formula & symmetry & case & theory & computed smallest direct gap [eV] & observed \\
\hline
WO2Cl2 & Pmc21 & -2% uniaxial strain along [100] & PBE0@PBE & 3.987 & unstrained WO2Cl2 (Cc): band gap = 2.8 eV (UV-vis diffuse reflectance) \\